Simulation summary

tetragonal CaCuZn₂Al₄ intermetallic in P4/mmm was studied in DFT (r2SCAN), where its net magnetic moment equals 0.00 μB per atom.
orthorhombic YbAlO₃ was studied in DFT (r2SCAN), where its formation energy equals -3.40 eV per atom.
Within DFT (r2SCAN), monoclinic CuFe₃O₆ (copper iron oxide) in C2 is found to have a volume of 10.6 Å³ per atom.
hexagonal La₂NiTcO₆ (lanthanum nickel technetium oxide) in P6₃/mmc was studied in r2SCAN+rVV10, where its calculated least direct gap equals 1.21 eV.
rhombohedral Li₄BaAs₂ (lithium barium arsenide) in R-3m was studied in DFT (r2SCAN), where its volume equals 20.7 Å³ per atom.
Within DFT (r2SCAN), Sr8YNi in Cmcm is found to have a density of 2.91 g/cm³, a cohesive energy of 2.37 eV/atom and a states at Fermi level of 0.64 per eV per atom.
LaSeBr in Pbca was studied in r2SCAN+rVV10, where its volume equals 31.4 Å³ per atom.
In the lab, Al4C3 (R-3m) shows a bulk modulus of 233 GPa. Within DFT (PBE), rhombohedral Al4C3 in R-3m is found to have a bulk modulus of 159 GPa.
rhombohedral KIrS₂ (potassium iridium sulfide) in R-3m was studied in DFT (PBE), where its density equals 6.03 g/cm³, its energy above competing phases equals -78 meV/atom and its cohesive energy equals 4.30 eV/atom.
cubic Rb₂TiBr₆ (rubidium titanium bromide) in Fm-3m was studied in DFT (PBE), where its volume equals 35.0 Å³ per atom.
trigonal PrAl₂Si₂ (praseodymium aluminum silicide) in P-3m1 was studied in DFT (PBE), where its bulk modulus equals 75 GPa.
Within an optimally tuned hybrid (PBE-based, with a spin-orbit correction), NaCuTe in P4/nmm is found to have a calculated excess of the least direct gap over the band gap, by the optimally tuned hybrid of 0.00 eV.
triclinic NiGaF₆ (nickel gallium fluoride) in P-1 was studied in r2SCANh, where its net magnetic moment equals 0.12 μB per atom.
GdCoB4 in Pbam was studied in DFT (r2SCAN) (remark: the magnetic order is undecided), where its largest atomic moment equals 6.93 μB, its magnetisation equals 0.19 T, its size of the spin polarisation at Fermi level equals 19 % and its lead of parallel spins over the best other order equals 0.0 meV per magnetic atom.
Within DFT (r2SCAN), orthorhombic Sc₃FeC₄ (scandium iron carbide) in Immm is found to have a size of the spin polarisation at Fermi level of 0.0 %.
Within DFT (r2SCAN), monoclinic Na₂Cu₂Si₂O₇ in C2 is found to have a volume of 12.0 Å³ per atom.
Within r2SCAN+U, trigonal LiMnFeF₆ (lithium manganese iron fluoride) in P321 is found to have a density of 3.72 g/cm³ and an energy above competing phases of 12 meV/atom.
Ba3Tm2O6 in R-3m was studied in DFT (r2SCAN), where its density equals 6.62 g/cm³ and its energy above competing phases equals 327 meV/atom.
In the lab, In2S3 (R-3c) shows a volume of 21.83 Å³/atom (diffraction). Within DFT (r2SCAN), trigonal In₂S₃ is found to have a volume of 23.6 Å³ per atom.
rhombohedral Sm₂Zn₇Sb₇ (samarium zinc antimonide) in R3m was studied in DFT (r2SCAN) (remark: 4f moments left out), where its net magnetic moment equals 0.00 μB per atom.
Within DFT (r2SCAN), tetragonal Ra₂MgSi₂O₇ in P-42₁m is found to have a net magnetic moment of 0.00 μB per atom.
Sr5Cu2F12 in C222 was studied in r2SCAN+rVV10, where its density equals 4.57 g/cm³, its energy above competing phases equals 100 meV/atom and its cohesive energy equals 5.09 eV/atom.
monoclinic Cs₂CuSb (cesium copper antimonide) in C2/m was studied in DFT (r2SCAN), where its density equals 4.45 g/cm³, its energy above competing phases equals 61 meV/atom and its cohesive energy equals 2.33 eV/atom.
cubic LaNi₁₂Be intermetallic in Fm-3c was studied in r2SCAN+rVV10 (remark: the magnetic order is undecided), where its largest atomic moment equals 0.68 μB, its magnetisation equals 0.49 T and its size of the spin polarisation at Fermi level equals 70 %.